Computed values

When Sr2TiO4 (I4/mmm) is measured, the thermal conductivity is 2.9 W/(m K) (film, 200 nm, along c, 295 K, time-domain thermoreflectance). Ruddlesden-Popper Sr2TiO4 (space group I4/mmm) (+1.5% shear strain between [001] and [110]) was studied in PBEsol, where its lowest zone-centre optic mode frequency (negative when imaginary) equals 113.9 cm-1, its lattice thermal conductivity (κ_xx + κ_yy + κ_zz)/3 at room temperature equals 5.349 W/m-K, its 300 K lattice thermal conductivity (LTC) transverse to the c axis equals 5.780 W/m-K, its c-axis lattice thermal conductivity at room temperature equals 4.488 W/m-K and its orientation-averaged phonon thermal conductivity at room temperature for isotopically pure material equals 5.367 W/m-K. ZnLi7 (space group Fm-3m, cubic) was studied in PBEsol, where its lowest zone-centre optic mode frequency (negative when imaginary) equals 85.86 cm-1, its EPC constant λ equals 0.518 and its electron MFP at room temperature equals 6.554 nm. Within GFN1-xTB (tight binding), B31 NiSi (+2% biaxial strain in the (100) plane, other dimensions held) (remark: doubtful: it relaxed to a cell whose proportions differ from the given one's by over 8%) is found to have a lowest zone-centre optic mode frequency (negative when imaginary) of 56.86 cm-1. GaBrI2 (space group Cm, monoclinic) (on the lattice of AlBrI2) was studied in r²SCAN+D3(BJ), where its lowest zone-centre optic mode frequency (negative when imaginary) equals 34.67 cm-1. Within PET-OMAD-S (machine-learned potential), wurtzite MgSe is found to have a lowest zone-centre optic mode frequency (negative when imaginary) of 41.89 cm-1. Pb2Ba2As2O (space group I4/mmm, tetragonal) (on the lattice of Ba2Ca2As2O) was studied in MACE-MPA-0 (machine-learned potential), where its lowest zone-centre optic mode frequency (negative when imaginary) equals 26.92 cm-1. TiCu2BaO3Se (space group P1, triclinic) was studied in r²SCAN, where its lowest zone-centre optic mode frequency (negative when imaginary) equals 81.67 cm-1, its mean electronic dielectric constant ε_∞ equals 5.718 and its n_∞ (orientational average) equals 2.391. InGa6As5Sb2 (space group Imm2) was studied in r²SCAN, where its lowest zone-centre optic mode frequency (negative when imaginary) equals 34.96 cm-1. Within MACE-MPA-0 (machine-learned potential), HfY2MgO6 (space group R-3, rhombohedral) is found to have a lowest zone-centre optic mode frequency (negative when imaginary) of 117.7 cm-1. Within PBEsol, GaBAs2 (space group P-4m2, tetragonal) (at 6 GPa) is found to have a lowest zone-centre optic mode frequency (negative when imaginary) of 99.87 cm-1, a lattice thermal conductivity (κ_xx + κ_yy + κ_zz)/3 at room temperature of 60.24 W/m-K, a 300 K lattice thermal conductivity (LTC) transverse to the c axis of 64.90 W/m-K and an orientation-averaged phonon thermal conductivity at room temperature for isotopically pure material of 63.05 W/m-K. Within r²SCAN, Al2Ga3N3P2 (space group R3m, rhombohedral) (on the lattice of Ga3Al2N3As2) is found to have a lowest zone-centre optic mode frequency (negative when imaginary) of 70.27 cm-1. MgCd2S3 (space group P6_3mc, hexagonal) was studied in r²SCAN, where its lowest zone-centre optic mode frequency (negative when imaginary) equals 28.01 cm-1, its lattice thermal conductivity (κ_xx + κ_yy + κ_zz)/3 at room temperature equals 10.43 W/m-K, its 300 K lattice thermal conductivity (LTC) transverse to the c axis equals 11.93 W/m-K, its c-axis lattice thermal conductivity at room temperature equals 7.431 W/m-K and its orientation-averaged phonon thermal conductivity at room temperature for isotopically pure material equals 10.82 W/m-K. Within PET-MAD-S 1.6+D3(BJ) (machine-learned potential), C2HgN2Te2 (space group P2_1/c, monoclinic) (remark: doubtful: it relaxed to a cell whose proportions differ from the given one's by over 8%) is found to have a lowest zone-centre optic mode frequency (negative when imaginary) of 22.04 cm-1. Within PBEsol, In5N2P2As (space group R3m, rhombohedral) (+1.6% biaxial strain in the (0001) plane) is found to have a lowest zone-centre optic mode frequency (negative when imaginary) of 32.69 cm-1. Within HSE06, SnMgO3 (space group P2_1/m, monoclinic) (-1.6% uniaxial strain along [010]) is found to have a lowest zone-centre optic mode frequency (negative when imaginary) of 94.26 cm-1. NaAuS3 (space group C2/c) was studied in HSEsol, where its lowest zone-centre optic mode frequency (negative when imaginary) equals -27.42 cm-1. Within PBEsol, CaZrBi2 (space group R-3m) is found to have a lowest zone-centre optic mode frequency (negative when imaginary) of 86.60 cm-1. Within PBEsol, Ti2BP (space group P6_3/mmc, hexagonal) is found to have a lowest zone-centre optic mode frequency (negative when imaginary) of 159.5 cm-1, a 300 K lattice-scattering resistivity in the basal plane of 15.91 μΩ·cm, a phonon-induced electrical resistivity in the c direction at room temperature of 16.36 μΩ·cm, an EPC constant λ of 0.207 and an electron MFP at room temperature of 11.84 nm. Al3NiTi2 (space group R-3m, rhombohedral) was studied in HISS, where its lowest zone-centre optic mode frequency (negative when imaginary) equals 122.6 cm-1. Al4GaN2P3 (space group I-4m2, tetragonal) (+1.6% biaxial strain in the (001) plane) was studied in PBEsol, where its lowest zone-centre optic mode frequency (negative when imaginary) equals 89.94 cm-1. Within PET-OMAD-S (machine-learned potential), GaAu3Ba2 (space group Pmm2, orthorhombic) is found to have a lowest zone-centre optic mode frequency (negative when imaginary) of 48.97 cm-1. Y2TbSi6 (space group R-3m, rhombohedral) was studied in PBEsol (remark: not the ground state), where its lowest zone-centre optic mode frequency (negative when imaginary) equals 96.17 cm-1. Within BEEF-vdW, TaTe4 (space group P4/mcc) is found to have a lowest zone-centre optic mode frequency (negative when imaginary) of 52.90 cm-1. Sr3BPO3 (space group P6_3/mmc, hexagonal) was studied in r²SCAN, where its lowest zone-centre optic mode frequency (negative when imaginary) equals 62.77 cm-1, its mean electronic dielectric constant ε_∞ equals 4.386, its n_∞ (orientational average) equals 2.094 and its n_e − n_o equals -0.086.